1. hexagonal perovskite Ba5Nb4O15, calcium incorporated on the niobium sublattice (Ca_Nb) (3-fold site), 1 out of 4: LDA+U (remark: doubtful) calculated maximum bandgap in the neighbourhood of the Fermi energy 1.309 eV [experimental value: undoped Ba5Nb4O15 (P-3m1): band gap = 3.91 eV (powder, diffuse reflectance onset)]
2. Rb4Hg2O in C2/m, (010) surface, 10.7 Å film: DFT (r2SCAN) average nearest-neighbor distance 2.729 Å, film thickness measured between the outermost atomic centers 10.02 Å, min. internuclear distance 2.510 Å
3. hafnium germanide Hf5Ge4 in P6_3/mcm, neutral vacant hafnium site (Va_Hf) (8-fold site), supercell of 36 atoms, under germanium-rich conditions: TPSS (remark: doubtful: it includes the strain energy of another functional's geometry) energy of formation 1.31 eV
4. ZrTeSe4 in C2/m: TM calculated E_gap 0.72 eV
5. NiGe in P4/nmm, (001) surface, 19.2 Å film: PBEsol+DMFT calculated E_gap 0.00 eV
6. B2Al8P2SbAs7 in Pm: MACE-MPA-0 (machine-learned potential) volume per atom 21.6 Å³ per atom
7. CrGeO4 in I4_1md: N12 net spin moment 0.33 μB/atom
8. LaNbO4 in I41/a, Ce substituting for La, 25% Ce: DFT (LDA) net spin magnetisation per cell 1 μ_B, maximum site-projected spin moment 0.855 μ_B
9. ordered Hf0.6Ti0.4S2, 2D sheet: vdW-DF IP 6.32 eV
10. ordered In0.75Al0.25P0.5Sb0.5 in Amm2: WC (remark: doubtful: it includes the strain energy of another functional's geometry) heat of formation -0.13 eV atom⁻¹
11. ordered Pb2BiI0.75Br0.25 in R-3m: DFT (PBEsol) volume per atom 35.3 Å³ per atom
12. intermetallic Y2FeIrGa4 in Amm2: HISS (remark: not the ground state) electronic density of states near the Fermi level (within about 0.2 eV) 0.349 states/eV per atom, spin polarization around the Fermi energy -13.61 %, maximum site-projected spin moment 3.042 μ_B
13. ordered Cd0.2Hg0.2Zn0.6Te in Cm: HSE12s calculated E_g (direct) 1.525 eV, direction-averaged hole mass m_h (harmonic mean) 0.236 m₀
14. intermetallic Ti2PtAl3 in Cmmm, neutral vacant aluminum site (Va_Al) (next to 4 Al, 4 Pt and 4 Ti), 36 atoms per supercell: AM05 electronic density of states near the Fermi level (within about 0.4 eV) 0.680 states/eV per atom
15. intermetallic Mg5Bi in P-62m, (10-10)-oriented surface, thickness t = 9.6 Å: DFT (r2SCAN) average nearest-neighbor distance 3.090 Å, film thickness measured between the outermost atomic centers 7.938 Å, min. internuclear distance 3.001 Å
16. Pb4Cd3SeTe6 in P-1, neutral hydrogen interstitial (H_i), pure-element reservoirs, 28-atom supercell: DFT (r2SCAN) energy of formation 1.33 eV